{"formula": "rock-salt scandium monosulphide", "xc": "PBEsol", "volume [Å³ per atom]": 17, "expt.": "volume = 17.23 Å³/atom (diffraction)"}
{"formula": "rhombohedral ordered SnS1.75Se0.25", "sg": "R3m, rhombohedral", "xc": "PBE", "average electron effective mass [m_e]": 0.43}
{"formula": "monoclinic ordered MgSe0.4Te0.6", "sg": "Cm, monoclinic", "xc": "r²SCAN+D4", "average electron effective mass [m_e]": 0.21}
{"formula": "cubic ordered Ga0.25Al0.75N", "sg": "P-43m, cubic", "case": "-2% biaxial strain in the (001) plane", "xc": "PET-OMAD-S (machine-learned potential)", "volume [Å³ per atom]": 11}
{"formula": "hexagonal gallium monoarsenide (GaAs)", "sg": "P63/mmc, hexagonal", "xc": "PW91", "electronic DOS in a window of about ±0.2 eV centered on the Fermi energy [states/eV per atom]": 0.449, "mean magnitude of the group velocity on the Fermi surface [10⁵ m/s]": 8.488, "relative energy vs. the wurtzite polymorph [meV per atom]": 345.3}
{"formula": "Fe2AlO4 spinel", "sg": "Fd-3m, cubic", "case": "+1.5% biaxial strain in the (111) plane, other dimensions held", "xc": "PBEsol", "total magnetic moment per atom [Bohr magnetons per atom]": 1.3}
{"formula": "In6As5N", "sg": "P31m", "xc": "GFN1-xTB (tight binding)", "volume [Å³ per atom]": 26}
{"formula": "monoclinic gallium indium aluminum nitride (GaInAl2N4)", "sg": "P2/m, monoclinic", "xc": "PBEsol", "volumetric mass density [g/cm³]": 6.313, "mean nearest-neighbour distance [angstrom]": 2.085, "a-axis length [angstrom]": 5.212, "b [angstrom]": 3.008, "cell parameter along the c axis [angstrom]": 5.235, "β (conventional cell) [deg]": 109.3}